{"compound": "orthorhombic KCaI2Br", "space_group": "Cmcm", "method": "optB88-vdW", "reciprocal of the direction-averaged inverse hole effective mass [mₑ]": 1.051}
{"compound": "rhombohedral RbMg4P2Bi", "space_group": "R-3m", "method": "SOGGA", "reciprocal of the direction-averaged inverse hole effective mass [mₑ]": 0.187}
{"compound": "tetragonal ordered Cs0.5Rb0.5MgAs", "space_group": "P4mm", "method": "PBEsol", "reciprocal of the direction-averaged inverse hole effective mass [mₑ]": 0.602, "G_H [GPa]": 16.03, "VRH Young's modulus [GPa]": 38.81, "elastic constant C11 [GPa]": 61.52, "elastic constant C12 [GPa]": 7.69}
{"compound": "CaBeSbH", "space_group": "P3m1", "method": "PBEsol+D3(BJ)", "reciprocal of the direction-averaged inverse hole effective mass [mₑ]": 0.531}
{"compound": "hexagonal calcium silver antimonide CaAgSb", "space_group": "P63mc", "method": "r2SCAN", "reciprocal of the direction-averaged inverse hole effective mass [mₑ]": 0.198, "measured": "CaAgSb (Pnma): hole mass 0.5 m_e (polycrystal, 323 K, Seebeck and Hall data)"}
{"compound": "orthorhombic barium calcium cadmium telluride BaCaCdTe3", "space_group": "Cmcm", "method": "r2SCAN", "reciprocal of the direction-averaged inverse hole effective mass [mₑ]": 0.453}
{"compound": "orthorhombic Ga2AlNP2", "space_group": "Imm2", "method": "N12", "reciprocal of the direction-averaged inverse hole effective mass [mₑ]": 0.278, "G_H [GPa]": 62.00, "VRH Young's modulus [GPa]": 156.8, "Poisson's ratio (Hill)": 0.265, "Vickers hardness (empirical model) [GPa]": 9.363}
{"compound": "rhombohedral LiCNS", "space_group": "R3m", "method": "rev-vdW-DF2", "reciprocal of the direction-averaged inverse hole effective mass [mₑ]": 1.336, "G_H [GPa]": 4.80, "VRH Young's modulus [GPa]": 13.17, "elastic constant C11 [GPa]": 18.22, "elastic constant C12 [GPa]": 12.12}
{"compound": "Tl2PdCl3Br", "space_group": "Amm2", "method": "TASK", "reciprocal of the direction-averaged inverse hole effective mass [mₑ]": 0.729}
{"compound": "KGa2F7", "space_group": "Cmmm", "method": "MS-PBEl", "remark": "doubtful", "reciprocal of the direction-averaged inverse hole effective mass [mₑ]": 3.909}
{"compound": "rhombohedral Bi3Sb3WO12", "space_group": "R3", "method": "r2SCAN", "reciprocal of the direction-averaged inverse hole effective mass [mₑ]": 1.248, "highest phonon frequency at q = 0 for the cell used in the calculation [cm⁻¹]": 848.1, "E_mix (ref. Bi6WO12 and Sb6WO12, both R-3) [meV/atom]": 9.157}
{"compound": "tetragonal B4P2AsSb", "space_group": "P-4m2", "method": "MS0", "reciprocal of the direction-averaged inverse hole effective mass [mₑ]": 0.278}
{"compound": "monoclinic silver manganese aluminum telluride AgMnAlTe3", "space_group": "Cm", "method": "TM", "remark": "not the ground state; doubtful", "reciprocal of the direction-averaged inverse hole effective mass [mₑ]": 0.268}
{"compound": "orthorhombic beryllium zinc telluride BeZnTe2", "space_group": "Pmn21", "method": "PBEsol", "reciprocal of the direction-averaged inverse hole effective mass [mₑ]": 0.284, "G_H [GPa]": 31.13, "VRH Young's modulus [GPa]": 78.52, "Poisson's ratio (Hill)": 0.261, "longitudinal acoustic velocity (polycrystalline average) [km/s]": 4.179}
{"compound": "rhombohedral LiCaTeI", "space_group": "R3m", "method": "LDA", "remark": "doubtful", "reciprocal of the direction-averaged inverse hole effective mass [mₑ]": 1.605}
{"compound": "rhombohedral rubidium gadolinium indium iodide RbGdIn2I6", "space_group": "R3", "method": "r2SCAN", "reciprocal of the direction-averaged inverse hole effective mass [mₑ]": 0.794, "G_H [GPa]": 1.83, "VRH Young's modulus [GPa]": 5.19, "elastic constant C11 [GPa]": 14.43, "elastic constant C12 [GPa]": 12.37, "elastic constant C13 [GPa]": 8.85}